Computed values

formula, symmetry, system, measured, method, remark, result
gallium(III) sulfide, "I41md, No. 109", -, "Ga2S3 (Cc): volume 21.34 Å³/atom (294 K, diffraction)", PET-OMat-S (machine-learned potential), -, cell volume per atom 25.4 Å³/atom
CuKO, "Cmcm, No. 63", -, -, AM05, doubtful, reciprocal of the direction-averaged inverse hole effective mass 0.795 m₀
Al2CuCo3, "P4mm, No. 99", "+3% biaxial strain in the (001) plane, other dimensions held", -, PBEsol+SOC, -, DOS near EF (about ±0.2 eV) 0.761 states/eV per atom; largest local magnetic moment (spin contribution) 1.420 μ_B; max. abs. orbital moment on a single atom 0.056 μ_B
GaBAsSb, I212121, -, -, LDA, -, E_f 0.10 eV atom⁻¹